Computed values

ordered Ba0.75Sr0.25O in Cmmm, No. 65 by HISS => theoretical VBM–CBM gap 3.95 eV
Bi3SbO4F4 in Cm, No. 8 by HSE06+D3(BJ) => ΔHf -1.81 eV per atom
Ga2ScYN4 in P4/mmm, No. 123 by DFT (PBEsol) => softest optical mode frequency at q = 0 (negative if unstable) -197.7 cm⁻¹
wurtzite CdSe in P6_3mc, No. 186, -0.75% axial strain in the [11-20] direction by bond-order (force field) => average volume per atom 27.5 A^3/atom; vs experimental value: unstrained CdSe (P63mc): volume 28.05 Å³/atom (diffraction)